β-lead(IV) oxide (No. 136), uniaxially strained by +0.8% along [110]
functional: PET-OMat-S (machine-learned potential)
remark: without LO-TO splitting
ω_max(Γ): 566 cm⁻¹
experimental value: unstrained PbO2 (P42/mnm): highest zone-centre phonon = 653 cm⁻¹ (Raman)

Mg2Pb (Fm-3m), +2% uniaxial strain along [110], other dimensions held
functional: PBEsol
remark: without LO-TO splitting
ω_max(Γ): 203 cm⁻¹